Benchmark for CuVO3 (Im-3)

Lattice constant a
- calculated, DFT (r2SCAN): 7.213 Å
- lab: 7.248 Å (polycrystal)